According to HSE06, Pt_Sn in strontium stannate (Imma) (1 out of 6) has a calculated largest spacing between adjacent energy levels near the Fermi level of 3.289 eV and a calculated HOMO-LUMO gap of 3.289 eV. Experiment gives undoped SrSnO3 (Pnma) a band gap of 4.16 eV.

According to HSE06, Sn substituting for Pb (7-fold site) in Pb2STe (R3m) (1 in 14) has a calculated largest spacing between adjacent energy levels near the Fermi level of 1.375 eV and a calculated HOMO-LUMO gap of 1.375 eV.

According to HSE06, a neutral Cd vacancy (site 5 of 6) in Cd6ZnS2Se5 (R3m) (42-atom cell) has a calculated largest spacing between adjacent energy levels near the Fermi level of 1.403 eV and a calculated HOMO-LUMO gap of 0.000 eV.

According to HSE06+SOC, Sn_Ga (site 2 of 3) in Ga₃AlBAs₅ (Cm) (1 out of 15) (remark: doubtful: the cells may be in different spin or electronic states, so their differences needn't come from the stated change) has a calculated largest spacing between adjacent energy levels near the Fermi level of 0.867 eV.

According to HISS, Oᵢ× in KTl (Cmce) (24-atom host supercell) has a calculated largest spacing between adjacent energy levels near the Fermi level of 0.484 eV and a calculated HOMO-LUMO gap of 0.484 eV.

According to HSE06+SOC, Cs2U2O7 (C2/m) has a calculated largest spacing between adjacent energy levels near the Fermi level of 2.859 eV and a calculated HOMO-LUMO gap of 2.859 eV.

At the BEEF-vdW level, Co_Ti in titanium trisulfide (P2₁/m) (Co doping level: 12.5%) (remark: doubtful: the moment doesn't fit the electron count, so bands are partly filled on this k-mesh) shows a calculated largest spacing between adjacent energy levels near the Fermi level of 0.442 eV and a calculated HOMO-LUMO gap of 0.000 eV. Measurements on undoped TiS3 (P21/m) find a band gap of 0.9 eV (77 K, photocurrent spectroscopy).

At the HSE06 level, v_O× (2-fold site) in MnHfAs₂O₈ (I4̄m2) (36-atom host supercell) (remark: not the ground state) shows a calculated largest spacing between adjacent energy levels near the Fermi level of 3.590 eV, a calculated HOMO-LUMO gap of 3.590 eV, a net μ_spin per cell of 15 μB and a largest single-site spin moment (m_max) of 4.472 μB.

According to HSEsol, F substituting for Si (site 1 of 3) in orthorhombic BaSi2 (Pnma) (3.12% F) has a calculated largest spacing between adjacent energy levels near the Fermi level of 0.680 eV, a calculated HOMO-LUMO gap of 0.680 eV and a net μ_spin per cell of 1 μB. As measured, undoped BaSi2 (Pnma) has a band gap of 1.24 eV (diffuse reflectance).

At the r2SCAN+rVV10+SOC level, InGaS₃ (P6₁) shows a calculated largest spacing between adjacent energy levels near the Fermi level of 2.615 eV and a calculated HOMO-LUMO gap of 2.615 eV. Measurements on it find a band gap of 2.73 eV (imaging spectroscopic ellipsometry).

According to HISS, ZnSi34C35 (R3) has a calculated largest spacing between adjacent energy levels near the Fermi level of 2.056 eV, a calculated HOMO-LUMO gap of 0.764 eV and a largest single-site spin moment (m_max) of 0.333 μB.

According to TASK, Fe substituting for In in rock-salt InN (Fm-3m) (1 in 16) has a calculated largest spacing between adjacent energy levels near the Fermi level of 0.829 eV and a calculated HOMO-LUMO gap of 0.829 eV. Measurements on undoped InN (wurtzite, P63mc) find a band gap of 0.7 eV (298 K, approximate).

At the HSE06 level, BaCuN (P4₂/mmc) shows a calculated largest spacing between adjacent energy levels near the Fermi level of 0.267 eV and a calculated HOMO-LUMO gap of 0.267 eV.

At the r2SCANh level, HfSnS₂Se₂ (C2/m) shows a calculated largest spacing between adjacent energy levels near the Fermi level of 1.496 eV and a calculated HOMO-LUMO gap of 1.496 eV.

According to PBE0, Ga_Si in GeSiN₂O (Cc) (Ga doping level: 16.7%) has a calculated largest spacing between adjacent energy levels near the Fermi level of 4.632 eV, a calculated HOMO-LUMO gap of 0.000 eV, a net μ_spin per cell of 1 μB and a largest single-site spin moment (m_max) of 0.219 μB.

According to LDA, In_Zn (site 2 of 4) in Mg₂Zn₄S₅Se (Cm) (1 out of 12) has a calculated largest spacing between adjacent energy levels near the Fermi level of 1.519 eV and a calculated HOMO-LUMO gap of 0.000 eV.

According to r2SCAN+D3(BJ)-ATM, Si_P in Al₄N₃P (Pm) (1 out of 4) has a calculated largest spacing between adjacent energy levels near the Fermi level of 1.375 eV and a calculated HOMO-LUMO gap of 0.287 eV.

According to PBEsol, v_Be× (site 2 of 3) in Be₃Zn₄Te₇ (R3m) (42-atom host supercell) has a calculated largest spacing between adjacent energy levels near the Fermi level of 1.545 eV and a calculated HOMO-LUMO gap of 0.000 eV.

According to HSEsol, Ti_Al (site 1 of 2) in In₄Al₂P₅As (Pmm2) (1 out of 4) (remark: doubtful) has a calculated largest spacing between adjacent energy levels near the Fermi level of 0.919 eV and a net μ_spin per cell of 0.999 μB.

At the LDA level, Cu substituting for Mg (site 1 of 2) in β-MgMoO4 (C2/m) (1 in 4) shows a calculated largest spacing between adjacent energy levels near the Fermi level of 1.933 eV and a calculated HOMO-LUMO gap of 0.397 eV. Measurements on MgMoO4 (C2/m) find an optical gap of 4.97 eV (the energy at which the edge's Urbach tails converge, from 100 to 500 K, by optical absorption, on a single crystal).

At the HSE06 level, BaZn2O3 (Immm) shows a calculated largest spacing between adjacent energy levels near the Fermi level of 3.145 eV and a calculated HOMO-LUMO gap of 3.145 eV.

At the EV93 level, Sb_Al in delafossite silver aluminate (R3̄m) (1 out of 16) shows a calculated largest spacing between adjacent energy levels near the Fermi level of 1.240 eV and a calculated HOMO-LUMO gap of 0.000 eV. As measured, undoped AgAlO2 (R-3m) has an optical gap of 3.6 eV (powder, diffuse reflectance).

According to HSE06+D3(BJ), γ-indium monoselenide (R3m) has a calculated largest spacing between adjacent energy levels near the Fermi level of 1.134 eV and a calculated HOMO-LUMO gap of 1.134 eV. In the lab, InSe (R3m) shows a band gap of 1.32 eV (rhombohedral, indirect).

At the r2SCAN+D3(BJ)-ATM+SOC level, Si_P in GaAl₄P₄As (I4̄) (1 out of 16) shows a calculated largest spacing between adjacent energy levels near the Fermi level of 1.629 eV and a calculated HOMO-LUMO gap of 0.000 eV.

According to DD-RSH-CAM, Ta_Te in tellurium trioxide (P6₃22) (1 out of 12) (remark: doubtful: the run may have ended in a false, metastable or unconverged electronic or spin state) has a calculated largest spacing between adjacent energy levels near the Fermi level of 1.488 eV and a calculated HOMO-LUMO gap of 0.000 eV. Experiment gives undoped TeO3 (VF3-type rhombohedral (phase I, beta-TeO3), R-3c) a band gap of 3.25 eV (powder).

According to r2SCAN, a neutral P vacancy in InGaAl2P4 (I-42m) (40-atom cell) has a calculated largest spacing between adjacent energy levels near the Fermi level of 1.311 eV and a calculated HOMO-LUMO gap of 0.000 eV.

According to evGW0@r2SCAN, InGaBAs₃ (Imm2) has a calculated largest spacing between adjacent energy levels near the Fermi level of 0.495 eV and a calculated HOMO-LUMO gap of 0.495 eV.

According to HSE06, a neutral Cd-on-Zn antisite (site 2 of 2) in CdZn5O6 (P31m) (36-atom cell) has a calculated largest spacing between adjacent energy levels near the Fermi level of 2.027 eV and a calculated HOMO-LUMO gap of 2.027 eV.

According to HSE06, Co_Nb in tetragonal potassium niobate (Co doping level: 25%) (remark: doubtful) has a calculated largest spacing between adjacent energy levels near the Fermi level of 0.970 eV and a calculated HOMO-LUMO gap of 0.970 eV.

According to LDA, Ti_Bi (site 2 of 3) in bismuth(III) sulfide (P1̄) (1 out of 12) (remark: doubtful: the moment doesn't fit the electron count, so bands are partly filled on this k-mesh) has a calculated largest spacing between adjacent energy levels near the Fermi level of 0.992 eV and a calculated HOMO-LUMO gap of 0.000 eV. Experiment gives undoped Bi2S3 (orthorhombic, Pnma) a band gap of 1.3 eV.

According to r2SCAN+D4, InAl₃B₂P₆ (P1) has a calculated largest spacing between adjacent energy levels near the Fermi level of 0.795 eV and a calculated HOMO-LUMO gap of 0.795 eV.

According to RS-DDH, Se substituting for Te (next to 2 Hg and 2 Zn) in CdHgZn2Te4 (P-4m2) (12.5% Se) has a calculated largest spacing between adjacent energy levels near the Fermi level of 1.102 eV and a calculated HOMO-LUMO gap of 1.102 eV.